First-principles data

| formula | symmetry | case | observed | method | remark | result |
|---|---|---|---|---|---|---|
| zinc-blende PbTe | F-43m | - | PbTe (Fm-3m): volume = 33.36 Å³/atom (120 K, diffraction) | TM | - | volume 47.2 Å³ per atom |
| Sc2InYN4 | Cmmm | - | - | r2SCAN+SOC | doubtful: it includes the strain energy of another functional's geometry | enthalpy of formation -1.50 eV atom⁻¹ |
| chalcopyrite AgGaS2 | I-42d | - | volume = 21.15 Å³/atom (diffraction) | r2SCAN | - | volume 21.5 Å³ per atom |
| L12 ZrPt3 | Pm-3m | -1.5% biaxial strain in the (001) plane | - | r2SCAN | - | electronic DOS in a window of about ±0.2 eV centered on the Fermi energy 0.134 states/eV per atom; strain energy per atom 8.894 meV atom⁻¹; mean biaxial stress (tension positive) -6.037 GPa |
| ScPS2Se2 | C2 | - | - | N12 | doubtful: it includes the strain energy of another functional's geometry | enthalpy of formation -0.68 eV atom⁻¹ |
| PdAuCu | I4mm | on the lattice of PdAuAg | - | r2SCAN | - | ab-plane electron-phonon resistivity at 300 K 4.972 micro-ohm cm; c-axis resistivity due to electron-phonon scattering at 300 K 5.237 micro-ohm cm; λ 0.233; mean free path of electrons at 300 K 20.67 nm |
| CsRbZnS | F-43m | - | - | WC | - | hole effective mass mh* harmonically averaged over directions 0.965 m0; c13 24.63 GPa; c33 28.58 GPa |
| TbMn2B2 | I4/mmm | - | - | PBEsol+SOC | not the ground state | net spin moment 1.56 μ_B/atom |
| CdP2 | Pna21 | - | volume = 23.07 Å³/atom (diffraction) | r2SCAN | - | volume 23.3 Å³ per atom |
| Zr2ZnAl | Cmmm | - | - | MS-PBEl | - | enthalpy of formation -0.38 eV atom⁻¹ |
| CaPbF6 | Fm-3m | at 4 GPa | - | HSE06 | doubtful: the k-points may have missed a band edge, or a crossing of bands | calculated band gap Eg 6.35 eV |
| Te4As3PI4 | P3m1 | +1.6% uniaxial strain along [1-100] | - | rVV10 | without LO-TO splitting | highest Γ-point phonon frequency 237 cm-1 |
| BaAlGaSiSe6 | P1 | - | - | PBEsol | - | bulk modulus K 31 GPa |
| ordered In0.75Al0.25P | Amm2 | - | - | r2SCAN | - | a-axis length 4.098 Å; lattice parameter b 8.199 Å; c 11.59 Å; theoretical density 4.223 g/cm³; avg. NN distance rNN 2.462 Å |
| ordered Rb0.5Na0.5IO3 | Pm | - | - | r2SCAN+rVV10 | - | volume 17.5 Å³ per atom |
| SrPd2Al | P63/mmc | - | - | PBEsol | - | room-temperature resistivity 10.5 micro-ohm cm |
| TaW2 | Fd-3m | - | - | r2SCAN | - | room-temperature resistivity 48.3 micro-ohm cm |
| half-Heusler NbIrGe | F-43m | -1.5% uniaxial strain parallel to [111] | unstrained NbIrGe (Pnma): volume = 15.52 Å³/atom (diffraction) | PET-OMat-S (machine-learned potential) | - | volume 18.2 Å³ per atom |
| Ga3AlAs2Sb2 | Pmm2 | +1.6% biaxial strain in the (100) plane | - | HSE06 | - | calculated band gap Eg 0.52 eV |
| CdZn3Se4 | P-4m2 | +1.5% biaxial strain in the (110) plane | - | r2SCAN | - | strain energy per atom 2.307 meV atom⁻¹; mean biaxial stress (tension positive) 1.005 GPa |
| ScMnAsO | P4/nmm | -0.5% biaxial strain in the (001) plane | - | PBEsol+SOC | - | calculated band gap Eg 0.00 eV |
| ordered Sc0.2Al0.8N | I-4m2 | - | Sc0.2Al0.8N (alloy, P63mc): band gap = 5.0 eV (film, absorption edge from spectroscopic ellipsometry) | HSE06 | - | calculated band gap Eg 3.79 eV |
| Sr2TaNO3 | Cmcm | biaxial ε∥ = -1.2%, (010) plane | - | HSE03 | - | calculated lowest direct bandgap 1.766 eV |
| RbLi2YCl6 | R-3 | at 4 GPa | - | SG4 | - | lowest ω_opt(Γ) (< 0 if imaginary) 53.32 cm-1; average high-frequency dielectric constant 2.833; static refractive index n(0) averaged over directions 1.683; birefringence (ne − no) -0.098 |